Calculated properties

| Crystal | Symmetry | Case | expt. | Theory | Remark | Result |
|---|---|---|---|---|---|---|
| B8P7N | P3m1 | - | - | mBJ | - | hole effective mass mh* harmonically averaged over directions 0.399 m0 |
| SiGe | #164 | +3% biaxial strain in the (0001) plane | - | r2SCAN | - | mean atomic volume 22.5 A^3/atom |
| cubic SrF2 | - | at 6 GPa | SrF2 (Fm-3m) at ambient pressure: volume = 15.54 Å³/atom (diffraction) | PBE | - | mean atomic volume 15.6 A^3/atom |
| TaMo | Pm-3m | on the lattice of WMo | - | PBEsol+SOC | doubtful | mean Fermi velocity ⟨vF⟩ 8.956 10⁵ m/s |